Crystal, Symmetry, System, Functional, Atomic volume [Å³ per atom], experimental value
Nb6MoPt, Pm-3, -, LAK, 18.2, -
NiLaAs, "P6_3/mmc, No. 194", -, PBEsol+U, 19.9, -
Sn2PtHfS8, "C2/m, No. 12", -, MACE-MPA-0 (machine-learned potential), 23.1, -
CuPt-ordered AlGaAs2, -, -, SevenNet-0 (machine-learned potential), 23.6, -
Ni6Lu2YCa3, "Cmmm, No. 65", -, PET-OMat-S (machine-learned potential), 19.4, -
AuNaBaF6, "C2, No. 5", -, r2SCAN+D3(BJ), 16.8, -
Pt3Hf2Ca, "P4/mmm, No. 123", -, optB88-vdW, 19.8, -
O3-NiO2, -, -, LDA+U, 9.5, -
GaCuPdIr, "F-43m, No. 216", -, PET-OMAD-S (machine-learned potential), 13.3, -
hexagonal WSi2, -, -, r2SCAN+rVV10, 13.3, WSi2 (I4/mmm): volume 13.48 Å³/atom (diffraction)
ZrO2, "P4_2/nmc, No. 137", biaxially strained by +2% in the (100) plane, r²SCAN, 11.6, unstrained ZrO2 (P42/nmc): volume 11.13 Å³/atom (diffraction)
AuBr, "I4_1/amd, No. 141", -, r²SCAN, 29.4, volume 27.85 Å³/atom (diffraction)
ReMoSSe3, P3m1, -, rVV10, 20.2, -
AuAg2, "Immm, No. 71", -, r²SCAN, 17.3, -
CuO, P42/mmc, +2.4% uniaxial strain along [001], GGA-PBEsol, 10.7, unstrained CuO (C2/c): volume 10.13 Å³/atom (diffraction)
TiTaAl2, P2/m, -, BLYP, 17.7, -
AuLaSi2, "R-3m, No. 166", -, AM05, 20.1, -
spinel ZnGa2O4, Fd-3m, -1.5% uniaxial strain along [111], GFN1-xTB (tight binding), 11.6, -
Cd8SeTe7, P-4m2, -, PBEsol+D3(BJ), 32.4, -
CCl2F2, Fdd2, at 1.5 GPa, r2SCAN+D3(BJ)-ATM, 17.3, -
Hg3Cd2Te5, "R3m, No. 160", biaxially strained by -1% in the (0001) plane, N12, 34.7, -
HfMo2Si2C5, P3m1, -, r2SCAN+SOC, 12.3, -
Al3CoRu2, "P4/mmm, No. 123", -, SevenNet-l3i5 (machine-learned potential), 12.9, -
In4PBi3, "P-43m, No. 215", -, HISS, 34.0, -
TiCu2Al, P4mm, -, MACE-MPA-0 (machine-learned potential), 14.0, TiCu2Al (Fm-3m): volume 13.66 Å³/atom (diffraction)
Fe3Ti2Y, "P4/mmm, No. 123", -, GGA-PBEsol, 14.0, -
Y2LuLaO6, "Pm, No. 6", uniaxially strained by +0.5% along [100], r2SCAN+rVV10+SOC, 13.9, -
PdSr3As4, "Immm, No. 71", -, r2SCAN+rVV10, 26.9, -
RuCaSr3N4, "P1, No. 1", -, r²SCAN, 17.6, -
ZrCu2Te3, "C2/m, No. 12", P = 6 GPa, HSE06, 22.9, -
Sn4Cd3ZnBa4, "Imm2, No. 44", -, r²SCAN, 33.8, -
SnNa2Cl4F2, "C2/m, No. 12", -, GGA-PBEsol, 21.4, -